First-principles data

## intermetallic Sr3Pt3Ga2 (Pnma, no. 62)
DFT-r2SCAN results
volume: 23.9 Å³ per atom

## delta-Tm2S3
DFT-r2SCAN results
volume: 22.8 Å³ per atom
experimental value: Tm2S3 (R-3c): volume = 24.11 Å³/atom (diffraction)

## cubic perovskite BaPuO3
DFT-r2SCAN results
volume: 17.0 Å³ per atom
experimental value: BaPuO3 (Pnma): volume = 16.84 Å³/atom (diffraction)

## cobalt germanide Co3Ge4 (Pnma, no. 62)
DFT-r2SCAN results
volume: 13.5 Å³ per atom